Calculated properties

Task: estimate the HSE result for NaSi2N3 [Cmc21].
Answer: volume per atom 10.5 Å3/atom
Experimentally, it has a volume of 10.59 Å³/atom (293 K, diffraction).

Q: What does HSE give for RbBrCl2 [P6_222, No. 180]?
A: The theoretical E_gap is 3.26 eV.

Task: estimate the GGA-PBE result for Mn2Zn [P6/mmm, No. 191].
Answer: E_f 0.09 eV per atom

Task: estimate the r2SCAN+U result for CrWCl6F [P4_2/mmc, No. 131].
Answer: maximum altermagnetic splitting ΔE_max 0.12 eV, avg. altermagnetic splitting ΔE_avg 0.028 eV and energy by which the lowest altermagnetic ordering is favored over its best non-AM competitor 0.0 meV per magnetic atom

Q: What does r2SCAN+rVV10 give for Bi2Sn5I10 [P-3m1]?
A: The total magnetic moment per atom is 0.00 Bohr magnetons per atom.

Task: estimate the HSE result for Hg2TaBr6 [P-1, No. 2].
Answer: theoretical E_gap 1.75 eV

Task: estimate the r2SCAN+U result for MgMnCl4 [P2/m].
Answer: crystallographic density Dx 2.57 g cm⁻³ and signed distance to the hull of all other phases (positive above) 1 meV atom⁻¹

Task: estimate the r²SCAN result for Zn2Ni3ScO8 [R-3m, No. 166].
Answer: volume per atom 10.2 Å3/atom

Q: What does r2SCAN+rVV10 give for Eu3PbO [Pm-3m]?
A: The shear modulus is 40.7 GPa and the Young's modulus (Y) is 99 GPa.

Q: What does r²SCAN give for half-Heusler MnPdSb [F-43m]?
A: The volume per atom is 20.6 Å3/atom.
As measured, it has a volume of 20.16 Å³/atom (diffraction).

Task: estimate the r²SCAN result for Li4NiFe3O8 [C2].
Answer: max. atomic moment 3.76 Bohr magnetons, magnetization 0.00 T and E(lowest non-FM order) − E(FM) -120 meV per magnetic atom

Q: What does r2SCAN+U give for MnSn2F6 [C2/c]?
A: The E_f is -2.55 eV per atom.